Simulation summary

| compound | symmetry | system | theory | remark | result | experiment |
|---|---|---|---|---|---|---|
| ordered Cd0.25Zn0.75S0.5Te0.5 | Cmm2 | - | AM05 | - | calculated E_gap 0.76 eV | - |
| ZnSrH2F2 | Cmmm | - | PET-MAD-S 1.6+D3(BJ) (machine-learned potential) | - | mean atomic volume 14.4 Å³ per atom | - |
| NbTi3ZrN5 | I4mm | - | r2SCAN | - | mean atomic volume 10.3 Å³ per atom | - |
| KY2AgO4 | C2/m | -2.4% biaxial strain in the (010) plane, other dimensions held | PBEsol | - | mean NN distance 2.311 angstrom; smallest first-neighbour distance of silver 2.567 angstrom; longest Ag bond length in the first coordination shell 2.613 angstrom | - |
| Al2Co | Cmmm | - | LDA | - | a-axis length 4.114 angstrom; unit-cell parameter b 12.21 angstrom; lattice parameter c 2.922 angstrom; density 5.107 g/cm3; mean NN distance 2.450 angstrom; smallest first-neighbour distance of cobalt 2.432 angstrom | - |
| ordered MoSe1.5Te0.5 | P3m1 | - | PBE+D3(BJ) | - | mean atomic volume 20.8 Å³ per atom | - |
| Al5P4Bi | I-4 | - | PBEsol | - | lowest optical-branch frequency at the BZ center (negative for an imaginary mode) 91.86 cm^-1 | - |
| Ti2PbCaO6 | I-42m | - | MACE-MPA-0 (machine-learned potential) | - | enthalpy of formation -2.85 eV/atom | - |
| Cd2Zn3S3Se2 | R3m | +1.5% uniaxial strain along [0001] | PBEsol | - | mean atomic volume 22.8 Å³ per atom | - |
| Sn2Ag3Co3 | R3m | spin-polarized, FM | PBE | - | magnetic moment 0.50 μ_B/atom | - |
| In3GaSe3S | - | sheet, +1.2% biaxial strain in its plane | PBE | doubtful | hole eff. mass (directional harmonic avg.) 5.591 m_e | - |
| wurtzite GaP | - | - | PET-MAD-S 1.6+D3(BJ) (machine-learned potential) | - | mean atomic volume 19.9 Å³ per atom | GaP (F-43m): volume 20.24 Å³/atom (diffraction) |